rVV10 gives tetragonal XeF2 (I4/mmm) (remark: without LO-TO splitting) a top zone-centre optical mode of 451 cm⁻¹.
DFT (r2SCAN) predicts that orthorhombic WZrB4 (Immm) (remark: without LO-TO splitting) has a top zone-centre optical mode of 852 cm⁻¹.
DFT (PBEsol) predicts that orthorhombic LaSbS2F2 (Pmn21) ((001) in-plane biaxial strain of +2.25%) (remark: without LO-TO splitting) has a top zone-centre optical mode of 365 cm⁻¹.
DFT (PBEsol) gives tetragonal Zn2HgCdS4 (P-42m) (shear strain of +1.8% between the [110] and [001] directions) (remark: without LO-TO splitting) a top zone-centre optical mode of 303 cm⁻¹.
hybrid DFT (HSE06) predicts that hexagonal Sn2PbFe3 (P6/mmm) (remark: not the ground state; doubtful; without LO-TO splitting) has a top zone-centre optical mode of 243 cm⁻¹.
DFT (r2SCAN) predicts that Cs2GeCl5Br (I4mm) (+1.6% uniaxial strain along [110], other dimensions held) (remark: without LO-TO splitting) has a top zone-centre optical mode of 297 cm⁻¹.
DFT (r2SCAN) predicts that Li2AgAuTiS4 (I222) (remark: without LO-TO splitting) has a top zone-centre optical mode of 412 cm⁻¹.
DFT (r2SCAN) predicts that tetragonal GaIn2Zr (I4/mmm) (remark: without LO-TO splitting) has a top zone-centre optical mode of 191 cm⁻¹.
PET-MAD-S 1.6 (machine-learned potential) predicts that tetragonal CuAg2AsSe4 (I-4) (remark: without LO-TO splitting) has a top zone-centre optical mode of 235 cm⁻¹.
In experiments on MgF2 (rutile, P42/mnm), the highest zone-centre phonon is 511.2 cm⁻¹ (single crystal, 300 K, Raman spectroscopy). DFT (r2SCAN) gives pyrite-type MgF2 (remark: without LO-TO splitting) a top zone-centre optical mode of 475 cm⁻¹.
DFT (LDA) gives monoclinic TeCl3 (Cm) (remark: without LO-TO splitting) a top zone-centre optical mode of 308 cm⁻¹.
DFT (r2SCAN) gives rhombohedral Sn2Pb3Se4Te (R3m) (shear strain of +4.5% between the [0001] and [1-100] directions) (remark: without LO-TO splitting) a top zone-centre optical mode of 160 cm⁻¹.
DFT (PBEsol) gives antiperovskite SnCa3O (-3% [111] uniaxial strain) (remark: without LO-TO splitting) a top zone-centre optical mode of 315 cm⁻¹.
DFT (PBEsol) gives rhombohedral Rh3Mg3Ge (R-3m) (remark: without LO-TO splitting) a top zone-centre optical mode of 387 cm⁻¹.
DFT (PBEsol) gives orthorhombic AlB2N3 (Imm2) (-1.5% [010] uniaxial strain) (remark: without LO-TO splitting) a top zone-centre optical mode of 955 cm⁻¹.
DFT (PBEsol) predicts that orthorhombic RuTi5 (Cmmm) (+3% [100] uniaxial strain) (remark: without LO-TO splitting) has a top zone-centre optical mode of 250 cm⁻¹.